Computed values

Q: What does HSEsol give for beta-tungsten trioxide (No. 60)?
A: The calculated band gap is 2.7 eV.
In experiments on WO3 (phase not stated), the band gap is 2.8 eV (indirect, approximate).

Task: estimate the DFT-LDA result for potassium hexafluorogermanate (No. 164).
Answer: calculated smallest direct gap 5.882 eV

Q: What does DFT (PBEsol) give for Ge3Pb3C4 (No. 160)?
A: The calculated band gap is 0.0 eV.

Q: What does r2SCAN meta-GGA give for Ca2AgCuS2F2 (No. 115)?
A: The energy of formation is -2.2 eV/atom.

Q: What does SevenNet-l3i5 (machine-learned potential) give for V3Mo5 (No. 229)?
A: The energy of formation is -0.1 eV/atom.

Q: What does HSE06 hybrid DFT give for Ti8Re (I4/mmm)?
A: The volume is 17 Å³/atom.

Task: estimate the r2SCAN+D3(BJ) result for Bi2Ge3O9 (No. 176) ((11-20) biaxial strain, ε = -3.6%).
Answer: lattice constant c 9.498 Å, density 6.605 g/cm³, mean distance to the nearest neighbour 1.787 Å, shortest distance from O to its first shell of neighbours 1.717 Å, longest distance from O to its first shell of neighbours 1.796 Å and strain normal to the (11-20) plane 2.162 %
Experiment gives unstrained Bi2Ge3O9 (P63/m) a = 7.006, c = 9.786 Å (diffraction).

Q: What does MVS give for Zr2TiSn2Se10 (No. 156) (remark: doubtful)?
A: The mean electron mass is 1.13 m_e.

Task: estimate the DFT (PBEsol) result for PbMgS2 (I-42d).
Answer: calculated smallest direct gap 1.777 eV

Task: estimate the DFT (PBEsol) result for Mg2ZrPbO6 (No. 146).
Answer: static permittivity 17

Task: estimate the SevenNet-0 (machine-learned potential) result for MnP-type ruthenium monophosphide.
Answer: volume 14 Å³/atom

Q: What does rev-vdW-DF2+SOC give for Ni5FeCo4 (No. 123) (using the Mn5FeCo4 cell parameters)?
A: The net moment is 1.2 μB/atom.

Q: What does HSE06 hybrid DFT give for Cu2Cd2SSe3 (Cmmm)?
A: The density of states within about 0.2 eV of the Fermi level is 0.343 states/eV per atom.

Task: estimate the DFT (PBEsol) result for Ni2BiCuIn8 (No. 89).
Answer: energy of formation 0.0 eV/atom

Task: estimate the SevenNet-0+D3(BJ) (machine-learned potential) result for sodium lanthanum titanate (No. 146).
Answer: energy of formation -3.1 eV/atom

Q: What does DFT (PBEsol) give for Nb2V6SiGe3 (No. 5)?
A: The density of states within about 0.4 eV of the Fermi level is 0.963 states/eV per atom.

Q: What does r2SCAN meta-GGA give for MoMnIrGe (No. 216) (remark: doubtful)?
A: The elastic constant C12 is 161.8 GPa, the elastic constant C44 is 112.6 GPa, the largest spin moment on one atom is 3.264 μB, the Poisson's ratio (Hill average) is 0.303, the longitudinal speed of sound in a polycrystal is 5.286 km/s and the transverse speed of sound in a polycrystal is 2.812 km/s.

Q: What does PET-MAD-S 1.6 (machine-learned potential) give for In4Al2P3As3 (No. 156)?
A: The shear modulus (Hill average) is 32.02 GPa, the Young's modulus (Hill average) is 82.49 GPa, the elastic constant C11 is 109.7 GPa, the elastic constant C12 is 48.78 GPa, the elastic constant C13 is 32.96 GPa and the elastic constant C33 is 135.8 GPa.

Task: estimate the DD-RSH-CAM result for Rb2LiBiF6 (No. 225).
Answer: calculated band gap 9.2 eV

Q: What does r2SCAN meta-GGA give for MgAg2SnTe3Se (No. 40)?
A: The density is 5.328 g/cm³, the mean distance to the nearest neighbour is 2.687 Å, the lattice constant a is 8.989 Å, the lattice constant b is 8.862 Å and the lattice constant c is 12.84 Å.

Task: estimate the MVS result for RuPtGe2Si2 (No. 166).
Answer: density of states within about 0.2 eV of the Fermi level 0.386 states/eV per atom

Task: estimate the revTPSS result for ZrTiVN3 (P3m1).
Answer: density of states within about 0.2 eV of the Fermi level 0.522 states/eV per atom

Q: What does DFT (PBEsol) give for MgSc3Pt2 (P4/mmm) (on the lattice of MgSc3Ni2)?
A: The density of states within about 0.2 eV of the Fermi level is 0.880 states/eV per atom.

Q: What does DFT-LDA give for HfSn2PtTe8 (No. 10)?
A: The density of states within about 0.4 eV of the Fermi level is 0.466 states/eV per atom.

Task: estimate the r2SCAN-L result for Hf3ZrC2S2 (No. 156).
Answer: calculated band gap 0.0 eV

Task: estimate the r2SCAN+rVV10 result for C10H8N2S2 (No. 14) (pressure: 3 GPa).
Answer: volume 9 Å³/atom
Measurements on C10H8N2S2 (P21/c) at ambient pressure find a volume of 10.94 Å³/atom (153 K, diffraction).

Q: What does HSE06 hybrid DFT give for Cr3W6Ta2 (No. 12)?
A: The calculated band gap is 0.0 eV.

Task: estimate the DFT (PBEsol) result for Ba2ZnSeO6 (No. 166).
Answer: calculated smallest direct gap 1.131 eV

Task: estimate the PET-MAD-S 1.6 (machine-learned potential) result for Cd4SeSPo2 (No. 39).
Answer: transverse speed of sound in a polycrystal 1.459 km/s and elastic Debye temperature 153.8 K

Task: estimate the TPSS result for MgPdAu6 (I4/mmm) (-2.4% biaxial strain in the (001) plane) (remark: doubtful).
Answer: energy relative to the unstrained cell 7.928 meV/atom

Q: What does r2SCAN+D3(BJ) give for C3H12GaN (R3m) (at 6 GPa) (remark: without LO-TO splitting)?
A: The top optical phonon is 3162 cm-1.

Task: estimate the HSE06 hybrid DFT result for SnMo2Se4Te2 (No. 156).
Answer: density of states within about 0.2 eV of the Fermi level 0.114 states/eV per atom